When triclinic NiGeO2 [No. 1] is calculated with r2SCAN+U, the atomic volume is 12.6 A^3/atom. When trigonal silver scandium selenide (AgScSe2) [No. 164] is calculated with r²SCAN, the atomic volume is 21.8 A^3/atom. When trigonal calcium zinc nitride (CaZn2N2) [No. 164] is calculated with HSE, the atomic volume is 12.3 A^3/atom. We ran r2SCAN+U on monoclinic lutetium nickelate (LuNiO3) [No. 14] and found that its atomic volume is 10.3 A^3/atom. Experiment gives LuNiO3 (P21/c) a volume of 10.31 Å³/atom (diffraction). We ran r²SCAN on Hf16F [P-3m1] (no spin) and found that its atomic volume is 21.4 A^3/atom. We ran r2SCAN+U on monoclinic tungsten trioxide (WO3) [No. 14] and found that its atomic volume is 13.2 A^3/atom. When WO3 (P4/nmm) is measured, the volume is 13.83 Å³/atom (diffraction). We ran r²SCAN on monoclinic tungsten iron boride (W15FeB16) [No. 5] and found that its atomic volume is 10.3 A^3/atom. When Hf2Zn3Al [Pmm2] is calculated with r²SCAN, the atomic volume is 16.7 A^3/atom. We ran r2SCAN+rVV10 on rhombohedral CuGePSe [No. 160] and found that its atomic volume is 20.1 A^3/atom. When tetragonal indium sulfide (In2S3) [No. 109] is calculated with r2SCAN+rVV10, the atomic volume is 29.8 A^3/atom. Experimentally, In2S3 (R-3c) has a volume of 21.83 Å³/atom (diffraction). We ran r²SCAN on monoclinic niobium beryllium germanide (Nb2BeGe) [No. 11] and found that its atomic volume is 14.7 A^3/atom. When trigonal AgVTeO6 [No. 163] is calculated with r2SCAN+U, the atomic volume is 12.6 A^3/atom. We ran r²SCAN on perovskite cadmium metastannate and found that its atomic volume is 12.1 A^3/atom. We ran r2SCAN+rVV10 on orthorhombic rubidium lanthanum cadmium sulfide (RbLaCdS3) [No. 63] and found that its atomic volume is 28.9 A^3/atom. We ran r²SCAN on tetragonal BaO2 [I4/mmm] and found that its atomic volume is 16.6 A^3/atom. Experiment gives it a volume of 16.33 Å³/atom (diffraction). We ran r²SCAN on monoclinic intermetallic Mg7In2 [No. 12] and found that its atomic volume is 22.4 A^3/atom. We ran r2SCANh on triclinic Mg15HgZn8Se16S8 [No. 1] and found that its atomic volume is 23.9 A^3/atom. When MgMnAlO4 [Imma] is calculated with r²SCAN, the atomic volume is 10.1 A^3/atom. We ran HSE06+D3 on cubic ordered In0.875Ga0.125As [No. 216] and found that its atomic volume is 26.6 A^3/atom. When orthorhombic molybdenum copper gallium carbide (Mo36CuGa18C18) [No. 38] (no spin) is calculated with r²SCAN, the atomic volume is 13.2 A^3/atom. We ran r²SCAN on ilmenite CoMnO3 and found that its atomic volume is 9.5 A^3/atom. We ran r²SCAN on orthorhombic titanium hydride (Ti3H2) [No. 71] and found that its atomic volume is 11.4 A^3/atom. We ran r²SCAN on La2Ni3Ga5 [Ibam] and found that its atomic volume is 17.8 A^3/atom. We ran r²SCAN on SnNbO4 [Cm] and found that its atomic volume is 13.2 A^3/atom.